DFT results

When orthorhombic WNbGeSi3 (Amm2, #38) is calculated with DFT-PBE, the volume is 14.7 Å³ per atom.
As measured, MnS (F-43m) has a volume of 21.95 Å³/atom (diffraction). We ran SevenNet-0 (machine-learned potential) on MnS (P6<sub>3</sub>/mmc, hexagonal) (remark: not the ground state) and found that its volume is 13.1 Å³ per atom.
When Cd5S4Se (I4/mmm) is calculated with PET-OMat-S (machine-learned potential), the volume is 21.5 Å³ per atom.
We ran DFT-PBEsol on O<sub>6</sub>Pb<sub>2</sub>TiZr (Fm-3m, cubic) and found that its volume is 13.1 Å³ per atom.
When TeZn (F-43m) is measured, the volume is 28.22 Å³/atom (diffraction). We ran DFT-PBE on TeZn (F-43m, cubic) and found that its volume is 29.6 Å³ per atom.
We ran DFT-PBEsol on GeInO<sub>7</sub>ScSi (P1, triclinic) and found that its volume is 12.2 Å³ per atom.
When HgS<sub>2</sub>Se<sub>2</sub>SiZn (P-4, tetragonal) ((110) biaxial strain, ε = +3%) is calculated with MACE-MPA-0 (machine-learned potential), the volume is 25.7 Å³ per atom.
We ran bond-order (force field) on Cd2ZnTe3 (Imm2) and found that its volume is 31.7 Å³ per atom.